According to PBEsol, FeVMnSi (Pmm2, no. 25) (4/4 superlattice) (remark: doubtful) has a density of states within about 0.4 eV of the Fermi level of 1.025 states/eV per atom, a spin polarisation near the Fermi level of 10.16 % and a largest spin moment on one atom of 2.132 μB.

At the r2SCAN level, Rb2Pt3Se2S2 (Cmmm) (2 + 2 superlattice) shows a hole mass (harmonic mean over directions) of 1.043 m_e.

According to HSE06, ZrO2 (P42/nmc) has a density of 6.112 g/cm³, a mean distance to the nearest neighbour of 2.069 Å, a lattice constant a of 3.588 Å, a lattice constant c of 5.200 Å and a mean distance from Zr to its 7 nearest neighbours of 2.204 Å. In experiments on it, the density is 6.13 g/cm³ (tetragonal) and a = 3.599, c = 5.159 Å (powder X-ray diffraction).

According to PBEsol, YSiGe (P6/mmm, no. 191) (3/3 superlattice) has a volume of 19.8 Å³ per atom.

According to PBEsol, GaAlCd$_4$Mg$_2$ (Amm2, no. 38) (1/1 superlattice) has a formation energy of -0.02 eV per atom.

At the BEEF-vdW level, MnCuNaTeSe (P3m1, no. 156) (1/1 superlattice) shows a volume of 24.0 Å³ per atom.

According to r2SCAN, Cs2Zn2AsP (P-6m2) (1 + 1 superlattice) has a transverse speed of sound in a polycrystal of 2.293 km/s and an elastic Debye temperature of 244.6 K.

According to MACE-MPA-0 (machine-learned potential), TaFe2Ni2Zn (Imm2) (1 + 1 superlattice) has a shear modulus (Hill average) of 79.28 GPa, a Young's modulus (Hill average) of 208.8 GPa, a highest zone-centre vibration of the computed cell of 363.0 cm⁻¹, a Poisson's ratio (Hill average) of 0.317, a longitudinal speed of sound in a polycrystal of 5.349 km/s and a transverse speed of sound in a polycrystal of 2.768 km/s.

According to MS-PBEl, Pt$_2$TiZrSi$_4$ (C2/m, no. 12) (2/2 superlattice) (remark: doubtful: it includes the strain energy of another functional's geometry) has a formation energy of -0.72 eV per atom.

At the PBEsol level, CdMgSe$_2$ (P4/mmm, no. 123) shows a density of states within about 0.4 eV of the Fermi level of 0.188 states/eV per atom.

At the PBEsol level, Ti2NbMo3 (C2/m) shows a density of states within about 0.4 eV of the Fermi level of 1.118 states/eV per atom.

According to r2SCAN, Ru$_3$V$_2$Ge$_2$ (R3m, no. 160) has a volume of 14.5 Å³ per atom.

At the PET-OMat-S (machine-learned potential) level, W$_4$TaZrHf$_2$Si$_4$ (Amm2, no. 38) (1/1 superlattice) shows a bulk modulus of 202 GPa.

At the optB88-vdW level, IrGe (P63/mmc) (remark: doubtful: it includes the strain energy of another functional's geometry) shows a formation energy of -0.23 eV per atom. In experiments on IrGe (Pnma), the formation enthalpy is -66.2 kJ/mol (by direct synthesis calorimetry).

At the WC level, PtNiTi$_6$ (Pm-3, no. 200) (1/1 superlattice) shows a density of states within about 0.4 eV of the Fermi level of 1.302 states/eV per atom.

According to r2SCAN, CuBaSi$_2$ (Cmcm, no. 63) has a density of states within about 0.4 eV of the Fermi level of 0.410 states/eV per atom.